According to r2SCAN+rVV10, La2NaCsO4 (Pmc2_1, #26) has a mean atomic volume of 19.6 Å³ per atom. At the GGA-PBE level, NaB2F7 (P2_1/m, #11) shows a mean atomic volume of 16.4 Å³ per atom. At the r2SCAN+D4 level, As2O3 (P4_2/nmc, #137) shows a mean atomic volume of 15.9 Å³ per atom. As measured, As2O3 (P21/c) has a volume of 16.56 Å³/atom (diffraction). According to r2SCAN+rVV10, Si2O3(OH)2 (P21) has a mean atomic volume of 11.5 Å³ per atom. At the GGA-PBE level, CoV2B5 (Cmcm, #63) shows a mean atomic volume of 7.8 Å³ per atom. According to r2SCAN meta-GGA, CuScSi (P-6m2, #187) has a mean atomic volume of 15.6 Å³ per atom. According to r2SCAN meta-GGA, double perovskite YBa2SbO6 (Fm-3m, #225) has a mean atomic volume of 15.0 Å³ per atom. At the r2SCAN meta-GGA level, ReThB4 (Cmmm, #65) shows a mean atomic volume of 11.2 Å³ per atom. At the r2SCAN meta-GGA level, NiTlO3 (R3, #146) shows a mean atomic volume of 10.8 Å³ per atom. As measured, NiTlO3 (P21/c) has a volume of 10.66 Å³/atom (diffraction). According to GGA-PBE, BaCrI4 (I41md) has a mean atomic volume of 46.8 Å³ per atom. According to r2SCAN meta-GGA, NiYbSb half-Heusler has a mean atomic volume of 21.0 Å³ per atom. As measured, it has a volume of 20.23 Å³/atom (diffraction). At the r2SCAN+U level, CrAl2I2Cl8 (C2/m, #12) shows a mean atomic volume of 34.1 Å³ per atom. According to r2SCANh, YCa2SbO6 (R3, #146) has a mean atomic volume of 13.4 Å³ per atom. At the r2SCAN meta-GGA level, CoLuO3 perovskite shows a mean atomic volume of 9.9 Å³ per atom. As measured, it has a volume of 10.01 Å³/atom (diffraction). According to r2SCAN0, TaNaF6 (Fm-3m, #225) has a mean atomic volume of 18.0 Å³ per atom. According to r2SCAN meta-GGA, Ga8Co9Sm2 (R-3m, #166) has a mean atomic volume of 14.3 Å³ per atom. At the r2SCAN+U level, CrCaCs2F6 (I4/mmm, #139) shows a mean atomic volume of 17.5 Å³ per atom. According to r2SCAN meta-GGA, PtNiFe (Imm2, #44) has a mean atomic volume of 12.8 Å³ per atom. At the r2SCAN meta-GGA level, Ti3NiTe6 (P-31c, #163) (NM calculation) shows a mean atomic volume of 24.2 Å³ per atom. At the r2SCAN meta-GGA level, CeB2C2 (P4/mbm, #127) shows a mean atomic volume of 11.0 Å³ per atom. Experiment gives it a volume of 11.22 Å³/atom (diffraction). According to GGA-PBE, MgMnCo4 (F-43m) has a mean atomic volume of 12.7 Å³ per atom. At the r2SCAN meta-GGA level, cubic perovskite HgRbF3 shows a mean atomic volume of 18.7 Å³ per atom. Experiment gives it a volume of 17.86 Å³/atom (diffraction). At the r2SCAN+rVV10 level, Cs3Sb2Br9 (P-3m1, #164) shows a mean atomic volume of 36.6 Å³ per atom. In the lab, it shows a volume of 37.80 Å³/atom (diffraction). According to r2SCAN meta-GGA, Ti2Ac2O7 (Cmc2_1, #36) has a mean atomic volume of 13.3 Å³ per atom. At the r2SCAN+U level, FeF3 (Pmmm, #47) shows a mean atomic volume of 14.8 Å³ per atom. In the lab, FeF3 (R-3c) shows a volume of 12.98 Å³/atom (diffraction). At the r2SCAN meta-GGA level, PtRb2Te2 (Immm, #71) shows a mean atomic volume of 35.4 Å³ per atom. At the r2SCAN meta-GGA level, SnLi5 (Cmmm, #65) shows a mean atomic volume of 18.4 Å³ per atom. At the r2SCAN meta-GGA level, Co5Ti3B2 (P4/mbm, #127) shows a mean atomic volume of 10.8 Å³ per atom. In experiments on Co5Ti3B2 (P4/mbm), the volume is 10.95 Å³/atom (diffraction). According to r2SCAN+rVV10, alpha-BiI has a mean atomic volume of 40.2 Å³ per atom. Experimentally, BiI (C2/m) has a volume of 39.31 Å³/atom (diffraction). According to GGA-PBE, K2ReH6 (Fm-3m) has a mean atomic volume of 16.8 Å³ per atom. According to r2SCAN meta-GGA, MnNb2Si2 (P4/mbm, #127) has a mean atomic volume of 15.0 Å³ per atom. According to r2SCAN meta-GGA, InAgPdGd (F-43m, #216) has a mean atomic volume of 20.5 Å³ per atom.